the RPA on the volume (on r²SCAN's orbitals) run on PuNi3-type ThFe3 finished: volume by the RPA = 16.72 Å³ per atom [experiment: volume = 16.27 Å³/atom (diffraction)]
the RPA on the volume (on PBEsol's orbitals) run on Na6(PO4)2·H2O in C2/c, monoclinic finished: volume by the RPA = 11.31 Å³ per atom [experiment: volume = 11.35 Å³/atom (diffraction)]
the RPA on the volume (on r²SCAN's orbitals) run on wolframite-type magnesium tungstate finished: volume by the RPA = 10.89 Å³ per atom [experiment: volume = 11.00 Å³/atom (diffraction)]
the RPA on the volume (on PBEsol's orbitals) run on NaHgPO4 in Cmcm, orthorhombic finished: volume by the RPA = 12.73 Å³ per atom
the RPA on the volume (on PBEsol's orbitals) run on Na3BS3 (sodium orthothioborate) in C2/c, monoclinic finished: volume by the RPA = 20.40 Å³ per atom [experiment: volume = 20.90 Å³/atom (diffraction)]
the RPA on the volume (on r²SCAN's orbitals) run on Ga4SiO8 in C2/m, monoclinic finished: volume by the RPA = 10.46 Å³ per atom
the RPA on the volume (on PBEsol's orbitals) run on NaGeBO4 in I-4, tetragonal finished: volume by the RPA = 11.43 Å³ per atom
the RPA on the volume (on r²SCAN's orbitals) run on LiCaBr3 in P21/m finished: volume by the RPA = 29.02 Å³ per atom
the RPA on the volume (on r²SCAN's orbitals) run on Th4Ni2C5 in P2/m, monoclinic finished: volume by the RPA = 16.18 Å³ per atom
the RPA on the volume (on r²SCAN's orbitals) run on Ag2In2SeS3 in C2, monoclinic finished: volume by the RPA = 25.14 Å³ per atom
the RPA on the volume (on r²SCAN's orbitals) run on Ba2Ir5B4 in Fmmm, orthorhombic finished: volume by the RPA = 15.13 Å³ per atom
the RPA on the volume (on r²SCAN's orbitals) run on MgAl2SiN4 in I-42m finished: volume by the RPA = 10.59 Å³ per atom